Crystal, Space group, Case, Functional, Theoretical lowest direct bandgap [eV], experiment
ordered Mg₀.₅Zn₀.₅O, "P4/mmm, No. 123", under biaxial strain of -1.2% in the (001) plane, GW (G₀W₀@PBE), 4.677, "Mg0.5Zn0.5O (alloy, P63mc): band gap 4.5 eV (film)"
AlBN₂, "P4̄m2, No. 115", -, PBEsol, 2.938, -
ordered Al₀.₅In₀.₅N, "R3̄m, No. 166", at the lattice parameters of ScInN₂, PW91, 1.161, "Al0.5In0.5N (alloy, wurtzite, P63mc): optical gap 2.56 eV (film, sputtered on sapphire, degenerate n-type 10^20-10^21 cm-3, Burstein-Moss shifted)"
α-Li₂O, -, -, PBE0@PBE, 7.795, -
antifluorite Na₂Se, -, -, GW (G₀W₀@PBEsol), 3.565, -
tetragonal MgF₂, -, -, rSCAN, 8.093, band gap 12.4 eV (reflectance)
YScIn2N4, R3m, -, PBEsol, 1.352, -
hexagonal La₂O₃, -, -, HSE06@PBE, 5.815, "La2O3 (C-form, Ia-3): optical gap 5.6 eV (film, onset of strong absorption, UV absorption edge)"
c-BAs, -, under biaxial strain of -0.8% in the (111) plane, PBE0, 4.734, "unstrained BAs (zinc blende, F-43m): smallest direct gap 4.12 eV (300 K, spectroscopic ellipsometry)"
zinc-blende BP, F-43m, -, GW (G₀W₀@PBEsol), 4.323, "BP (F-43m): smallest direct gap 4.25 eV (film, photo- and electroreflectance)"
NaCl-type LiI, -, "under uniaxial strain of +2% in the [001] direction, other dimensions fixed", PBE0, 6.004, "unstrained LiI (rock salt, Fm-3m): band gap 6.1 eV (mostly low-temperature values)"
B₂AlN₃, "P3m1, No. 156", -, PBE+D3, 4.173, -